Simulation summary

Formula & Space group & Case & experiment & Theory & Remark & Result \\
\hline
Ca2HgP2 & I4/mmm & - & - & DFT-PBEsol & - & volume 26.5 Å³ per atom \\
Ir2Si3Ge & Pm & - & - & HSE12s & - & density of states within about 0.4 eV of the Fermi level 0.250 states/eV per atom; energy of mixing from IrGe2 and IrSi2 in the Pnnm structure -1.588 meV/atom \\
AlGa3O4F4 & P3m1 & - & - & rVV10 & - & lowest optical phonon at the zone centre (negative if imaginary) 30.70 cm⁻¹ \\
tetragonal tin monophosphide & - & - & - & PET-OMAD-S (machine-learned potential) & without LO-TO splitting & highest zone-center phonon 227 cm⁻¹ \\
Cu2Ga2S3Se & R3m & - & - & r2SCAN+D3(BJ) & - & volume 19.6 Å³ per atom \\
β-diantimony tetroxide & - & - & SbO2 (Pna21): band gap = 3.26 eV (powder, UV-vis absorption at room temperature) & DFT-HSE06 & - & calculated smallest direct gap 3.512 eV \\
orthorhombic SnSTe & I212121 & -3% strain applied along the [100] axis & - & PBEsol+D3 & doubtful: it relaxed to a cell whose proportions differ from the given one's by over 8% & volume 30.6 Å³ per atom \\
monoclinic AuInI2 & C2/m & -1% strain applied along the [100] axis & - & B1WC & - & calculated band gap 1.10 eV \\
WRu2Ag & Cmcm & on the lattice of WRu2Ir & - & DFT-PBEsol & - & electron-phonon coupling constant λ 0.513; electrons' mean free path at 300 K 2.855 nm \\
Cd2Zn3SSe4 & R3m & - & - & Stillinger-Weber (force field) & - & volume 24.1 Å³ per atom \\
monoclinic C2HgN2S2 & P21/c & cell parameters taken from C2HgN2Se2 & - & DFT (LDA) & - & calculated smallest direct gap 2.495 eV \\
ScPd2Ga & P63/mmc & - & ScPd2Ga (Fm-3m): volume = 15.97 Å³/atom (diffraction) & DFT-HSE06 & - & volume 17.1 Å³ per atom \\
monoclinic NbCa5O6 & C2/m & - & - & AM05 & - & volume 12.9 Å³ per atom \\
antiperovskite Er3InC & Pm-3m & - & - & DFT-PBEsol & not the ground state & volume 22.6 Å³ per atom \\
AuAgIn3Sn & Pmm2 & at 1.5 GPa & - & DFT-HSE06 & - & lowest optical phonon at the zone centre (negative if imaginary) 49.89 cm⁻¹ \\
orthorhombic ZrSc2N2 & Immm & - & - & PET-OMat-S (machine-learned potential) & without LO-TO splitting & highest zone-center phonon 497 cm⁻¹ \\